β-salt of tartar by HSE06 → computed smallest direct gap 5.489 eV
hafnium(IV) oxide [P-3m1, No. 164] by HSE06@PBE → computed smallest direct gap 6.757 eV; vs measured: HfO2 (monoclinic, P21/c): smallest direct gap 5.61 eV (powder, 300 K, diffuse reflectance)
HfTi2Ni3Sn3 [Imm2], +1.6% uniaxial strain along [001], other dimensions held by PBE → computed smallest direct gap 0.588 eV
ScAlN2 [R-3m, No. 166] by GW (G₀W₀@PBE) → computed smallest direct gap 3.879 eV
cubic CsO4Cl by GW (G₀W₀@PBE) → computed smallest direct gap 8.538 eV
NaYbS2 [R-3m], -2% uniaxial strain along [0001] by LAK (remark: 4f levels left out) → computed smallest direct gap 3.946 eV
AlIn3P4 [Cm, No. 8] by HSE06@PBE → computed smallest direct gap 1.871 eV; vs measured: AlIn3P4 (alloy, P63mc): band gap 2.05 eV (nanostructure, 300 K, cathodoluminescence)
Ga2TeSe [P-6m2, No. 187], -1% uniaxial strain along [11-20] by HSE06 → computed smallest direct gap 0.985 eV; vs measured: GaTe0.5Se0.5 (alloy, monoclinic, C2/m): band gap 1.8 eV (nanostructure, photoluminescence)
InGaSSe [P-6m2, No. 187], -1% uniaxial strain along [0001] by LDA → computed smallest direct gap 0.520 eV
rock-salt lead monoselenide, -1% biaxial strain in the (111) plane by PBE → computed smallest direct gap 0.399 eV; vs measured: unstrained PbSe (rocksalt, Fm-3m): smallest direct gap 0.29 eV (300 K)
MgCd5S3Se3 [P3m1, No. 156] by HSE06@PBE → computed smallest direct gap 1.671 eV
NaBaZrNbO6 [F-43m] by HSE06 → computed smallest direct gap 3.813 eV
La5YO9 [P3m1, No. 156], -1.5% biaxial strain in the (11-20) plane by PBE0@PBE → computed smallest direct gap 6.504 eV
HfGeZr2O8 [P1], +0.75% uniaxial strain along [100] by HSE06@PBE → computed smallest direct gap 5.809 eV
boron monoarsenide [F-43m, No. 216], on the lattice of BP by HSE06 → computed smallest direct gap 4.360 eV; vs measured: unstrained BAs (zinc blende, F-43m): smallest direct gap 4.12 eV (300 K, spectroscopic ellipsometry)
GeSi5N8 [Pm, No. 6], +2.4% uniaxial strain along [001] by HSE06@PBE → computed smallest direct gap 5.566 eV
Cd5S2Se2Te [I-4m2, No. 119] by PBEsol+D3(BJ) → computed smallest direct gap 0.334 eV
Al4PSb3 [P-4m2, No. 115] by GW (G₀W₀@PBE) → computed smallest direct gap 1.375 eV
Sn2CO2, sheet, +1.5% biaxial strain in its plane by HSE06@PBE → computed smallest direct gap 2.104 eV
InGaO3 [R3m, No. 160] by GW (G₀W₀@PBEsol) → computed smallest direct gap 2.961 eV; vs measured: InGaO3 (β-Ga2O3 type, C2/m): band gap 3.3 eV (approximate)
GaAl2As3 [P3m1], -0.8% uniaxial strain along [1-100] by GW (G₀W₀@PBE) → computed smallest direct gap 1.959 eV
MgZnO2 [P3m1, No. 156], +0.8% uniaxial strain along [0001] by PBE → computed smallest direct gap 1.701 eV; vs measured: MgZnO2 (alloy, P63mc): band gap 4.5 eV (film)
tetragonal perovskite lead(II) titanate, -1.6% biaxial strain in the (110) plane by LDA → computed smallest direct gap 1.833 eV
SrSi6N8 [Imm2, No. 44] by PBE+D4 → computed smallest direct gap 3.619 eV